Computed values

- tetragonal InAgO [P4_222]: MACE-MPA-0 (machine-learned potential) volume 21.2 Å³ per atom
- MnAgP [P-62m]: MACE-MPA-0 (machine-learned potential) (remark: not the ground state) lowest optical phonon at the zone centre (negative if imaginary) -74.19 cm⁻¹
- rhombohedral Cd6HgTe7 [R3m], -1.5% [0001] uniaxial strain: GGA-PBE volume 36.3 Å³ per atom
- willemite-II Si3N4 [I-43d], +2% biaxial strain in the (001) plane: PBE0@PBE calculated band gap 6.02 eV [measured: unstrained Si3N4 (amorphous): band gap 5.0 eV (298 K)]
- tetragonal Au2Ag3Pd3 [P4mm]: DFT-LDA (remark: doubtful) density of states within about 0.2 eV of the Fermi level 0.376 states/eV per atom
- hexagonal WVS2Se2 [P-6m2]: DFT-LDA density of states within about 0.2 eV of the Fermi level 0.529 states/eV per atom, largest spin moment on one atom 0.005 μB, spin polarisation near the Fermi level -5.99 %
- tetragonal ZrGeO4 [P4/nbm]: r2SCAN meta-GGA volume 10.4 Å³ per atom [measured: ZrGeO4 (I41/a): volume 10.41 Å³/atom (diffraction)]
- monoclinic ordered KCl0.5Br0.5 [C2/m]: optB88-vdW volume 33.0 Å³ per atom
- Sn2GeSi [P3m1], at 1.5 GPa: RPBE volume 28.9 Å³ per atom
- GaAlN2 [I41/amd]: PBE0@PBE calculated smallest direct gap 4.179 eV
- LaFeSi [P4/nmm], -0.5% uniaxial strain along [110]: GGA-PBEsol lattice constant a 4.036 Å, lattice constant c 7.038 Å, density 6.454 g/cm³, mean distance to the nearest neighbour 2.528 Å, shortest distance from La to its first shell of neighbours 2.987 Å, longest distance from La to its first shell of neighbours 3.303 Å [measured: unstrained LaFeSi (Cu2Sb type, P4/nmm): a = 4.052, c = 7.179 Å]
- InScN2 [P-4m2], on the lattice of GaScN2: DFT-LDA calculated band gap 1.62 eV
- rhombohedral TaNbCN [R3m], +2% equibiaxial strain in (10-10): r2SCAN meta-GGA density of states within about 0.2 eV of the Fermi level 0.271 states/eV per atom, mean Fermi velocity 8.105 10⁵ m/s
- In4PAsSb2 [R3m], -1.5% biaxial strain in the (0001) plane: GGA-PBE energy relative to the unstrained cell 4.224 meV/atom, mean in-plane stress, positive in tension -1.429 GPa
- Pt4Ni4Ge3Sn5 [Pm]: GGA-PBE (remark: doubtful: it includes the strain energy of another functional's geometry) formation energy -0.28 eV per atom
- monoclinic MoAs2 [C2/m], [001]–[010] shear strain: +3.6%: PET-MAD-S 1.6 (machine-learned potential) energy relative to the unstrained cell 5.794 meV/atom, shear stress 2.958 GPa
- epsilon-MoO3, +1% [010] uniaxial strain: GW (G0W0@PBEsol) calculated smallest direct gap 3.953 eV [measured: MoO3 (orthorhombic alpha-MoO3, Pnma): smallest direct gap 3.2 eV (nanostructure, diffuse reflectance spectroscopy)]
- ZrAsBr, isolated sheet, +2.4% in-plane uniaxial strain perpendicular to the shortest lattice vector, other dimensions fixed: PBE0@PBE calculated band gap 3.03 eV
- Mo3Se5S, sheet, +0.75% biaxial strain in its plane: CHGNet 0.3.0+D3(BJ) (machine-learned potential) energy relative to the unstrained cell 1.399 meV/atom, mean in-plane stress, positive in tension 1.000 N/m
- gamma-Ge3N4 [Fd-3m]: r2SCAN meta-GGA (remark: doubtful) hole mass (harmonic mean over directions) 0.919 m_e
- 33R-SiC [R3m], -0.8% uniaxial strain along [0001]: GGA-PBEsol mean transverse strain 0.080 %
- Ba2ZnB6O12 [R-3]: SevenNet-0 (machine-learned potential) lowest optical phonon at the zone centre (negative if imaginary) 85.18 cm⁻¹
- IrPt3 [P4/mmm], +2.4% shear strain between [100] and [001]: rev-vdW-DF2 density of states within about 0.2 eV of the Fermi level 1.645 states/eV per atom, energy relative to the unstrained cell 3.236 meV/atom, shear stress 2.868 GPa
- tetragonal RuNiAl2 [P4/mmm]: vdW-DF-cx formation energy -0.70 eV per atom